Mo
functional: PBEsol
density of states within about 0.2 eV of the Fermi energy: 0.621 states/eV per atom
average Fermi velocity: 7.932 10⁵ m/s
modulus of rigidity (Hill average): 124.5 GPa
polycrystalline Young's modulus (Hill): 325.2 GPa
elastic modulus C11: 491.5 GPa
elastic modulus C12: 173.6 GPa
experiment: shear modulus = 123 GPa (treated as isotropic solid), Young's modulus = 325 GPa (bcc, 298 K), C11 = 460 GPa (bcc), C12 = 176 GPa (bcc, single crystal, 298 K)

Ta2WMo2 [I4mm, tetragonal], under biaxial strain of -1.5% in the (001) plane
functional: EAM (force field)
E_strain: 8.285 meV per atom
⟨σ∥⟩ (tension positive): -5.353 GPa

LiInHf2O6 [R3, rhombohedral], +2% uniaxial deformation along [0001]
functional: MACE-MPA-0 (machine-learned potential)
mean atomic volume: 12.7 Å³/atom

PbTe [Fm-3m, cubic]
functional: LDA
directionally averaged hole effective mass (harmonic mean): 0.088 m_e
experiment: hole mass = 0.14 m_e (halite, density-of-states)

Ga4TeSeS2 [Ama2]
functional: mBJ
calculated electronic band gap: 0.53 eV

Ga-I, at 2 GPa
functional: PBE
lowest zone-center optical phonon frequency (negative if imaginary): 73.88 cm^-1

Na4HgP2 [R-3m]
functional: r2SCAN
remark: doubtful: it includes the strain energy of another functional's geometry
ΔEf: -0.47 eV/atom

Ta5CrC6 [C2/m, monoclinic]
functional: PBEsol
magnetic moment: 0.15 Bohr magnetons per atom

Sn9Si7 [Cm, monoclinic], (001) biaxial strain, ε∥ = +3.6%, ε⊥ = 0
functional: r2SCAN
E_strain: 28.65 meV per atom
⟨σ∥⟩ (tension positive): 4.154 GPa

C, 2D slab, in-plane uniaxial ε = +1%, ⊥ shortest lattice translation
functional: HSE06
remark: doubtful
E_vac − EF: 4.33 eV

EuSn3 [P4/mmm, tetragonal]
functional: PBEsol
unit cell dimension a: 4.684 angstrom
c lattice constant: 4.675 angstrom
volumetric mass density: 8.227 g/cm^3
nearest-neighbor distance averaged over all atoms: 3.309 angstrom

KMgSb [P4/nmm, tetragonal], with the lattice vectors of KMgBi
functional: GW (G0W0@PBE)
calculated Eg^dir: 1.750 eV

2H-AuAlO2
functional: SevenNet-0 (machine-learned potential)
ΔEf: -1.91 eV/atom

CaMg2Bi2 [P-3m1, trigonal], -1% uniaxial deformation along [1-100]
functional: r2SCAN
mean atomic volume: 29.9 Å³/atom
experiment: unstrained CaMg2Bi2 (P-3m1): volume = 29.57 Å³/atom (173 K, diffraction)

Mo3WSe8 [Imm2, orthorhombic]
functional: PBE+D3(BJ)
mean atomic volume: 19.8 Å³/atom

MnCoPdNi [Pmm2], +0.75% biaxial strain in the (100) plane
functional: PBEsol
calculated electronic band gap: 0.00 eV